Simulation summary

NiCr2PtO6 (Cmmm)
functional: DFT-r2SCAN
largest local spin magnetic moment μ_spin: 2.700 μ_B

CaVS3 (P4mm, #99), spins ferromagnetic
functional: DFT (LDA)
largest local spin magnetic moment μ_spin: 1.174 μ_B

CuCrO2 (C2/m, #12), -1% biaxial strain in the (001) plane
functional: DFT-PBEsol
largest local spin magnetic moment μ_spin: 2.630 μ_B
energy difference ΔE with respect to the unstrained lattice: 1.455 meV per atom
mean in-plane normal stress in the tension-positive convention: -1.980 GPa
lab value: CuCrO2 (R-3m): ordered moment 2.8 μB (for Cr, give or take 0.2, the largest moment of an elliptical helix, at 5 K, by neutron diffraction, on a single crystal)

YFeS3 (Pm-3m, #221)
functional: DFT-PBEsol
remark: doubtful
largest local spin magnetic moment μ_spin: 2.240 μ_B

LaCrO3 (R-3c, #167)
functional: DFT-PBE
largest local spin magnetic moment μ_spin: 2.755 μ_B
lab value: LaCrO3 (Pnma): ordered moment 2.45 μB (for Cr, 4.2 K)

LiVAsO5 (Pnma)
functional: DFT-PBE
largest local spin magnetic moment μ_spin: 0.957 μ_B

KFeCl3 (Pnma, #62), +1.5% biaxial strain in the (010) plane
functional: DFT (LDA)
largest local spin magnetic moment μ_spin: 3.456 μ_B
lab value: unstrained KFeCl3 (Pnma): ordered moment 4.1 μB (for Fe, 4.2 K, neutron powder diffraction)

MnPS3 (C2/m)
functional: DFT-r2SCAN
largest local spin magnetic moment μ_spin: 4.355 μ_B
lab value: ordered moment 4.43 μB (for Mn, by neutron diffraction)

Ag6MnNi2O6 (C2/c, #15)
functional: PBE+U
largest local spin magnetic moment μ_spin: 4.560 μ_B

Ti4CrMoN6 (C2/m, #12), +3.6% uniaxial strain along [100]
functional: DFT-HSE06
largest local spin magnetic moment μ_spin: 2.321 μ_B

Cs4Co2O5 (C2/c, #15)
functional: DFT-r2SCAN
largest local spin magnetic moment μ_spin: 2.810 μ_B

MnBi2S4, sheet, -0.5% biaxial strain in its plane
functional: AM05
largest local spin magnetic moment μ_spin: 4.454 μ_B

perovskite KNiF3, +1.2% uniaxial strain along [110]
functional: PBE+U
largest local spin magnetic moment μ_spin: 1.820 μ_B
lab value: unstrained KNiF3 (cubic, Pm-3m): ordered moment 2.2 μB (for Ni, 4.2 K)

Li3Cr4O8 (R-3m, #166)
functional: DFT-r2SCAN
largest local spin magnetic moment μ_spin: 2.850 μ_B

ZnCr2O4 (Fd-3m), -1.2% biaxial strain in the (001) plane
functional: r2SCANh
remark: not the ground state
largest local spin magnetic moment μ_spin: 2.450 μ_B

VHfZrNbO8 (I-4, #82), at 6 GPa
functional: HSEsol
largest local spin magnetic moment μ_spin: 1.848 μ_B